Compound; Space group; Theory; Result; measured
O4 Sc4 Se3; Amm2; HSE; "computed direct band gap 1.38 eV; computed Eg (with SOC) 1.36 eV"; -
pyrochlore La2Hf2O7; Fd-3m; HSE; "computed direct band gap 5.98 eV; computed Eg (with SOC) 5.90 eV"; La2Hf2O7 (Fd-3m): band gap 5.6 eV (film, photoconductivity)
In10Si2O19; Cmc21; HSE; "computed direct band gap 2.52 eV; computed Eg (with SOC) 2.52 eV; calculated density 5.34 g/cm³; energy relative to competing phases 155 meV/atom"; -
Cd1 Hg1 S1 Te1; R3m; HSE; "computed direct band gap 0.31 eV; computed Eg (with SOC) 0.00 eV"; -
LTA-type zeolite SiO2; -; r2SCAN0; "computed direct band gap 8.59 eV; calculated density 1.43 g/cm³; energy relative to competing phases 22 meV/atom"; "SiO2 (P42/mnm): optical gap 8.75 eV (single crystal, 290 K, optical absorption threshold); SiO2 (amorphous, fused quartz glass): density 2.2 g/cm³ (293 K)"
CaZnSiO4·H2O; Cc; HSE; computed direct band gap 5.60 eV; -
Ga1 Ge1 Se1; R-3m; HSE; "computed direct band gap 1.02 eV; computed Eg (with SOC) 0.97 eV"; -
Ga(CH2N2)(CH4N2)(CH5PO3N2)2(PO3)(OH)2·H2O; P1; HSE06+D3; "computed direct band gap 6.09 eV; computed Eg (with SOC) 6.05 eV; calculated density 1.99 g/cm³; energy relative to competing phases 202 meV/atom"; -
TiO2(B); -; HSE; computed direct band gap 4.60 eV; TiO2 (anatase, I41/amd): smallest direct gap 3.98 eV (experiment quoted from earlier work)
B3 BeTe; -; HSE06+D3; "computed direct band gap 4.42 eV; calculated density 5.33 g/cm³"; smallest direct gap 4.1 eV (zinc blende, 300 K, optical reflection), density 5.09 g/cm³ (zincblende, calculated (X-ray) density)
Ga1 Na1 P1; C2/m; HSE; "computed direct band gap 1.37 eV; computed Eg (with SOC) 1.03 eV; calculated density 3.18 g/cm³; energy relative to competing phases -11 meV/atom"; -
Bi2 O2 S1; Pnnm; HSE; "computed direct band gap 2.10 eV; computed Eg (with SOC) 1.28 eV; calculated density 8.95 g/cm³"; -